formula; space group; case; method; remark; result; measured
NbSnS4; #10; neutral sulfur monovacancy (V_S) (next to 2 Nb and 1 Sn), vs. pure elements, 24 atoms/cell; SevenNet-0 (machine-learned potential); doubtful: it includes the strain energy of another functional's geometry; E_f 1.58 eV; -
TiSn2O6; #21; -; r2SCAN; doubtful: it includes the strain energy of another functional's geometry; formation energy -2.02 eV atom⁻¹; -
Hg; #229; -; MACE-MPA-0 (machine-learned potential); -; average volume per atom 29.7 A^3/atom; Hg (P21/c): volume 45.13 Å³/atom (diffraction)
ordered Pt2Si0.25Ge0.75; #123; -; PBE; -; "calculated density 14.92 g/cm^3; average nearest-neighbor distance 2.514 angstrom; lattice parameter a 5.657 angstrom; c-axis lattice parameter 6.282 angstrom; average nearest-neighbor distance around Si (CN = 8) 2.500 angstrom; average nearest-neighbor distance around Ge (CN = 8) 2.558 angstrom"; -
AgBiMo2O8; #82; lead substituting for silver (Pb_Ag), 1 in every 4 substituted; PBEsol; -; "lattice parameter a 5.284 angstrom; c-axis lattice parameter 11.48 angstrom; doped-site bond distance d_avg, averaged over the 8 nearest neighbours 2.545 angstrom; change in average atomic volume 1.695 %"; -
YAlPAs; #25; sulfur substituting for phosphorus (S_P), 1 in every 8 substituted; r2SCAN; -; ΔE_sub -0.84 eV; -
ScCu2N2Cl; P-6m2; neutral Cl vacancy, 24-atom cell; PBEsol; -; "mean outward displacement of first-shell atoms from the defect site 0.192 angstrom; max. displacement of host atoms 0.192 angstrom"; -
stishovite (SiO2); -; (110)-oriented surface, 9.0 Å thick film; HSE06@PBE; -; electron affinity (EA) 3.62 eV; SiO2 (amorphous): electron affinity 0.9 eV (300 K, approximate)
ordered Ta0.5Nb0.5C; #166; -; PW91; -; average DOS within approximately ±0.4 eV of the Fermi level 0.333 states/eV per atom; -
CaBe2Ge2(100) slab; #129; 5.9 Å thick film; LDA; -; calculated electronic band gap 0.00 eV; -
Zn2GeS4(101) slab; #121; 4.7 Å thick film; HSE06@PBE; -; valence band maximum below the vacuum level 7.09 eV; -
Al3B5N8; #8; -; r2SCAN; -; "calculated largest E_g near the Fermi energy 3.704 eV; calculated energy of the lowest unoccupied state relative to the highest occupied state 3.704 eV"; -
TiSTe; #156; -; PBE+D3(BJ); -; "lattice parameter a 3.511 angstrom; c-axis lattice parameter 6.101 angstrom; calculated density 5.290 g/cm^3; average nearest-neighbor distance 2.521 angstrom; mean spacing of neighbouring layers 6.101 angstrom"; -
Cu4TiS4; #121; -; PBE; -; average volume per atom 17.7 A^3/atom; -
LiAgMgC2O6; P1; -; HSE06@PBE; -; calculated electronic band gap 4.35 eV; -
CsLaAsCl; #160; bromine substituting for chlorine (Br_Cl), 1 in every 7 substituted; HSE06@PBE; -; "calculated largest E_g near the Fermi energy 2.571 eV; calculated energy of the lowest unoccupied state relative to the highest occupied state 2.571 eV"; -